DFT results

CdHgZn2S4 (Cm), at 2 GPa / DD-r²SCANH / computed lowest direct bandgap: 2.458 eV
In1 N1 Zr2 (R-3m) / HSE06 (remark: without LO-TO splitting) / top zone-centre optical mode: 528 cm⁻¹
Cs1 S2 V1 (C2/c) / PET-OMat-S (machine-learned potential) / enthalpy of formation: -1.1 eV/atom
Mg4 O5 Zn1 (R-3m), at a pressure of 12 GPa / DD-PBE0 / computed lowest direct bandgap: 7.056 eV
Al1 Bi1 Cs1 H1 (P3m1) / r²SCANh / volume: 30 Å³/atom
Ag1 K2 Sb1 (Cmcm) / LAK / volume: 36 Å³/atom; vs expt.: Ag1 K2 Sb1 (C2221): volume 33.97 Å³/atom (diffraction)
Ag1 Au4 Ni1 (P4/mmm), [100]–[001] shear strain: +4.5% / r2SCAN / density of states within about 0.2 eV of the Fermi energy: 0.448 states/eV per atom / strain energy: 4.670 meV/atom / stress in shear: 2.123 GPa
Ag3 In2 Ni1 (P2/m) / HSE06 / density of states within about 0.2 eV of the Fermi energy: 0.269 states/eV per atom
Al1 Cl6 Li1 Tl2 (Fm-3m) / r2SCAN / volume: 23 Å³/atom
Zn2InGa (P4/mmm) / rVV10 (remark: doubtful: it relaxed to a cell whose proportions differ from the given one's by over 8%) / volume: 20 Å³/atom
As3 Cu4 Hg4 P1 (I4mm) / HSE06 / enthalpy of formation: 0.1 eV/atom
Ga2Al3PBi4 (R3m) / HSE06 / density of states within about 0.2 eV of the Fermi energy: 0.027 states/eV per atom
Ti4SiO (P2/m) / r2SCAN / density of states within about 0.2 eV of the Fermi energy: 0.894 states/eV per atom
Ba3SeO6 (R-3) / r2SCAN / enthalpy of formation: -2.2 eV/atom
Ti2ZnGe3 (Amm2), +2% biaxial strain in the (100) plane, other dimensions held / HSE12s / computed E_gap: 0.0 eV
Li2GaO2F (P-3m1) / LAK / volume: 9 Å³/atom